Calculations on a neutral Hg-on-Zn antisite defect (site 2 of 6) in HgZn3S4 in R3m (48-atom cell, μ_i = μ_i(pure element)) with PBEsol yield a defect formation energy of 1.30 eV. Experiment gives SiP (Cmc21) a volume of 20.64 Å³/atom (293 K, diffraction). With PBEsol, we obtain for SiP in Pnnm a volume per atom of 20.0 Å^3/atom. With HSE06, we obtain for a neutral Mo-on-W antisite defect in WMo2Se2Te4 in P-6m2 (36-atom cell, μ_i = μ_i(pure element)) (remark: doubtful: it includes the strain energy of another functional's geometry) a defect formation energy of -0.40 eV. With r2SCAN+SOC, we obtain for dittmarite-type KH2MnPO5 (remark: not the ground state) a largest local spin magnetic moment μ_spin of 4.572 Bohr magnetons and a highest atom-resolved orbital moment m_L in absolute value of 0.000 Bohr magnetons.